Compound  Symmetry  Case  Functional  Computed band gap [eV]  expt.
body-centered cubic metallic lithium  -  -  DFT-HSE06  0.00  band gap 0 eV (bcc, a metal, no gap)
Se2TeZn3  P31m  -  N12  1.01  -
C3Pb3Si2  Fmm2  -  DFT-PBEsol  0.00  -
rock-salt yttrium mononitride  -  +2.25% shear deformation between [001] and [110]  DFT-HSE06  1.03  unstrained YN (Fm-3m): band gap 1.5 eV
β-trilithium tantalate  -  -3% uniaxial strain parallel to [100]  HSE12  6.71  unstrained Li3TaO4 (C2/c): smallest direct gap 4.85 eV (diffuse reflectance)
alpha-tetrafluoromethane  C2/c  under an applied pressure of 0.5 GPa  DD-PBE0  17.22  -
O3SbSc  R3m  -  DFT-HSE06  4.70  -
AuCs4O2RbSe  P4/mmm  -  DFT-r2SCAN  1.43  -
Ag2O3SeSiSr  P1  -  TPSS  1.10  -
HfPt2S10Ta2  C2/m  under an applied pressure of 4.5 GPa  DFT (LDA)  0.00  -
AuBiGe4Sb4  P2  under an applied pressure of 3 GPa  DFT (LDA)  0.00  -
Bi3Se4  R-3m  under an applied pressure of 1 GPa  MS-B86bl  0.00  -
GeHf2  I4/mcm  +1.5% uniaxial strain parallel to [001]  rMS-RPBEl  0.00  unstrained GeHf2 (I4/mcm): band gap 0 eV (metallic, no gap)
HfO6Pb2Zr  Fm-3m  constrained to the Pb2HfTiO6 lattice  GW (G0W0@HSE06)  3.38  -
C4H11NO2S  Pmn2_1  -  HSE06+D3  7.79  -
Co2Ni3Ru2  R3m  -  DFT-r2SCAN  0.00  -